Calculated properties

Ba2SiS4 (Ama2) | SevenNet-0 (machine-learned potential) | volume 29.1 Å^3/atom
In4Pd2GaAl (P-6m2) | hybrid DFT (HSE06) (remark: doubtful: it includes the strain energy of another functional's geometry) | heat of formation -0.28 eV/atom
CsH (Pm-3m), under biaxial strain of +3% in the (111) plane | GW (G₀W₀@PBE) | computed minimum direct band gap 4.392 eV; vs observed: CsH (Fm-3m): band gap 4.4 eV (at zero pressure)
AgMnSe2 (R3m) | DFT (PBEsol) | near-Fermi-level density of states (DOS, window half-width ≈ 0.2 eV) 0.532 states/eV per atom | average electron speed at the Fermi level 3.330 10⁵ m/s | max. atomic spin moment ms 3.562 μ_B | magnetocrystalline anisotropy energy (positive for an easy axis) 0.049 meV atom⁻¹ | MAE density (easy axis if positive) 0.389 MJ/m³ | mL (most magnetic element) 0.030 μ_B
Cs2PbHgCl6 (Fm-3m), -3.6% uniaxial deformation along [111] | DFT (r2SCAN) (remark: doubtful) | electron band mass 0.29 m_0
PtIrCu2Al6 (P3m1) | DFT (PBEsol) | near-Fermi-level density of states (DOS, window half-width ≈ 0.2 eV) 0.212 states/eV per atom
PbFe2Cl6 (P-31m), same cell size and shape as PbMn2Cl6 | TASK | magnetization M 0.89 μB per atom
Zn4SbP3Br4 (Cm), same cell size and shape as Zn4SbP3I4 | HSE06+D3(BJ) | computed minimum direct band gap 0.700 eV
SnH8 (I-4m2), at 1 GPa | DFT (LDA) | volume 9.2 Å^3/atom
SrCaSc4O8 (Amm2) | mBJ | computed bandgap 4.17 eV
Ti3Rh2In3 (P-62m) | DFT (r2SCAN) | near-Fermi-level density of states (DOS, window half-width ≈ 0.2 eV) 0.487 states/eV per atom
Zr3TiO8 (P-43m), +2.4% biaxial strain in (001), no Poisson relaxation | DFT (r2SCAN) | computed minimum direct band gap 3.774 eV
B5NPAs3 (Imm2) | hybrid DFT (HSE06) | heat of formation -0.05 eV/atom
TaNb2Si2 (P4/mbm), under biaxial strain of +0.8% in the (110) plane | DFT (r2SCAN) | volume 15.9 Å^3/atom
Ca2N (R-3m) | rVV10 (remark: without LO-TO splitting) | ω_max(Γ) 398 cm⁻¹
L10 CoPt, +1% strain along [001], no Poisson relaxation | hybrid DFT (HSE06) | computed bandgap 0.00 eV; vs observed: unstrained CoPt (phase not stated): band gap 0 eV (metallic, no gap)
ScPt5In2 (I4/mmm), under biaxial strain of -1.5% in the (001) plane | DFT (r2SCAN) | cell length a 4.076 Å | cell length c 15.92 Å | D_calc 15.69 g/cc | ⟨dNN⟩ 2.813 Å | smallest first-neighbour distance of indium 2.802 Å | maximum distance from In to its first-shell neighbors 2.901 Å
VMn2Ge (P4/mmm), +2.4% biaxial strain in (100), no Poisson relaxation | DFT (LDA) | magnetization M 0.22 μB per atom
CsRbSnF6 (P312) | DFT (r2SCAN) | volume 23.2 Å^3/atom
CuCrTe2 (R-3m) | DFT (PBEsol) | B0 52 GPa
CS2 (P4_2/mnm), under biaxial strain of +0.75% in the (001) plane | rVV10 | lowest zone-center optical phonon frequency (negative if imaginary) 58.73 cm⁻¹
Tl3SeO4F (I4/mcm), same cell size and shape as K3SeO4F | DFT (PBEsol) | computed bandgap 2.43 eV
rock-salt InP (Fm-3m), +2.4% uniaxial strain along [110] | PET-OMAD-S (machine-learned potential) | volume 20.5 Å^3/atom; vs observed: unstrained InP (F-43m): volume 25.27 Å³/atom (diffraction)
V2NbGa2 (P4/mbm), -2.4% uniaxial strain along [110], other dimensions held | SevenNet-0 (machine-learned potential) (remark: doubtful: it relaxed to a cell whose proportions differ from the given one's by over 8%) | elastic strain energy 5.867 meV atom⁻¹ | uniaxial stress σ (positive in tension) -5.343 GPa
Nb2V2C3 (C2/m) | HSE12s+SOC | computed bandgap 0.00 eV
FeRhCu2 (P4/mmm) | PBEsol+DMFT | maximum PM-phase persistent d-shell moment 2.724 μ_B | largest instantaneous d-electron local moment 2.883 μ_B
Mn3Al (P4/mmm) | r²SCAN-L | volume 11.2 Å^3/atom
tetragonal PbTiO3 (P4mm), +0.75% shear strain between [110] and [001] | HISS (remark: doubtful) | electron band mass 1.06 m_0
Ta2Nb3Hg (Cmmm) | DFT (r2SCAN) | B0 177 GPa
LaIrZn (P-62m) | DFT (PBEsol) | heat of formation -0.55 eV/atom
ZrPtAl (P-62m) | DFT (r2SCAN) | cell length a 6.828 Å | cell length c 3.953 Å | D_calc 9.779 g/cc | ⟨dNN⟩ 2.680 Å | smallest first-neighbour distance of aluminum 2.603 Å | maximum distance from Al to its first-shell neighbors 3.158 Å
Sn2Cr3Se8 (C2/m) | hybrid DFT (HSE06) | magnetization M 0.67 μB per atom